First-principles data

| crystal | space group | case | measured | functional | remark | result |
|---|---|---|---|---|---|---|
| CdBiO2Br | P2_1/m | - | CdBiO2Br (alloy, I4/mmm): band gap 2.76 eV (nanostructure, diffuse reflectance) | DFT-PBEsol | - | theoretical largest energy gap near the Fermi level 2.539 eV; theoretical gap between the highest occupied and lowest unoccupied levels 2.539 eV |
| LuNbSe4 | P-6m2 | under -1% of biaxial strain in the (0001) plane | - | DFT-PBE | doubtful | density of electronic states g(E) within roughly 0.4 eV on either side of the Fermi level 0.767 states/eV per atom |
| GeBi2Te4 | R-3m | sheet, 1 layer | bulk GeBi2Te4 (R-3m): band gap 0.2 eV | LDA (VWN) | - | theoretical bandgap 0.92 eV |
| HfSSe | P2_1/m | Cl_{S} defect, 1 in every 8 substituted | - | r²SCAN+D3(BJ) | - | lattice constant a 6.116 Å; lattice constant b 3.673 Å; c-axis lattice parameter 6.344 Å; ⟨d_NN⟩ (dopant site, 3-fold coordination) 2.680 Å; change in cell volume per atom -0.196 % |
| molybdenum monocarbide | - | thin (11-20)-oriented layer, ~7 Å thick, outermost C replaced by P | - | DFT-PBE | - | mean nearest-neighbour distance 2.219 Å; vertical distance between the top and bottom atoms 6.614 Å; nearest-neighbor distance between a substituted site and the rest of the film 2.448 Å |
| wurtzite AlP | P63mc | (10-10) surface, 16.7 Å film | - | PET-OMat-S (machine-learned potential) | - | surface energy σ 0.79 J/m^2 |
| Ru2CSi | P2_1 | - | - | DFT-PBEsol | - | density of electronic states g(E) within roughly 0.2 eV on either side of the Fermi level 0.335 states/eV per atom |
| ordered AlTe0.25Se0.25S0.5 | - | 2D slab | - | DFT-PBEsol | doubtful | ionization potential (IP) 5.28 eV |
| ordered Be5Hf0.5Zr0.5 | P6/mmm | - | - | PET-OMAD-S (machine-learned potential) | - | mean atomic volume 10.1 A^3/atom |
| TiS | P-6m2 | (11-20) surface, 6.4 Å film | - | DFT (r2SCAN) | - | E_vac − E_CBM 3.65 eV |
| gallium monosulfide | R-3m | 2D slab, 1-layer | - | r²SCAN+rVV10 | - | E_vac − E_CBM 3.63 eV |
| cubic trilithium antimonide | - | (110) face, 13.9-Å-thick slab | Li3Sb (Fm-3m): smallest direct gap 3.1 eV (film, optical) | HSEsol | - | theoretical direct band gap 1.638 eV |
| ordered Sn0.25Si0.75O2 | C2/m | - | - | MACE-MPA-0 (machine-learned potential) | - | mean atomic volume 9.1 A^3/atom |
| AgBP2S6 | C2 | 2D slab, 1-layer | - | rVV10 | - | ionization potential (IP) 5.82 eV |
| beta-antimony dioxide | - | (001) face, 3.9-Å-thick slab | - | MACE-MPA-0 (machine-learned potential) | - | surface energy σ 0.61 J/m^2 |
| ordered Mg0.125Cd0.375Zn0.5O | P3m1 | - | - | DFT-PBE | - | theoretical largest energy gap near the Fermi level 0.456 eV; theoretical gap between the highest occupied and lowest unoccupied levels 0.456 eV |